Simulation summary

DFT-PBEsol gives Mn2Ga5 in P4/mbm (+3.6% (110) biaxial strain, out-of-plane dimension fixed) a net spin moment of 0.64 Bohr magnetons per atom. Experimentally, unstrained Mn2Ga5 (P4/mbm) has a saturation moment per atom of 0.3871 μB (magnetisation measurement). DFT-HSE06 gives Cd4HgZnTe6 in P3m1 (uniaxial strain ∥ [0001]: +3%) a calculated energy band gap of 0.95 eV. MN12-SX predicts that epsilon-Fe ([11-20]–[1-100] shear strain: +1.2%) has a calculated energy band gap of 0.00 eV. Measurements on unstrained Fe (Im-3m) find a band gap of 0 eV (a metal, no gap). DFT-PBEsol predicts that V3WS6 in R3 (in the unit cell of Nb3WS6) has a N(E) within ~0.2 eV of E_F of 0.658 states/eV per atom, a spin polarization ratio near the Fermi energy of -1.47 % and a largest local magnetic moment (spin contribution) of 1.118 Bohr magnetons. PET-OMat-S (machine-learned potential) gives Ti8Fe3Ag in P4/mmm a C44 of 56.50 GPa, a Voigt-Reuss-Hill Poisson ratio ν_VRH of 0.302, a longitudinal wave velocity of the polycrystalline aggregate of 5.930 km/s, a transverse acoustic velocity v_T in polycrystalline form of 3.157 km/s and a θ_D^el of 426.1 K. revTPSS gives BiGa2AlN4 in Aem2 (remark: doubtful: it includes the strain energy of another functional's geometry) an energy per atom referenced to the I-4 atomic arrangement of 2.262 meV per atom. DFT-r2SCAN predicts that ZrHfCu in P4/nmm has a V/N of 18.9 Å^3/atom. DFT-HSE06 gives scheelite-type LuVO4 in I41/a (+2.4% uniaxial strain along [100]) a calculated minimum direct energy gap of 4.045 eV. When unstrained LuVO4 (I41/amd) is measured, the band gap is 3.76 eV (optical absorption). ωB97X gives Li4Bi2Al2Se3S5 in P1 a calculated minimum direct energy gap of 6.674 eV. DFT-HSE06 gives Cu2CdSnSe4 in Fmm2 a calculated energy band gap of 0.63 eV. When Cu2CdSnSe4 (tetragonal, I-42m) is measured, the band gap is 0.96 eV. PET-OMat-S (machine-learned potential) gives Ag5Ga3 in C2/m (remark: without LO-TO splitting) a highest optical phonon frequency at Γ of 168 cm-1. DFT-r2SCAN predicts that CdGa3 in Cmmm (uniaxial strain ∥ [010]: -2%) has a calculated energy band gap of 0.00 eV.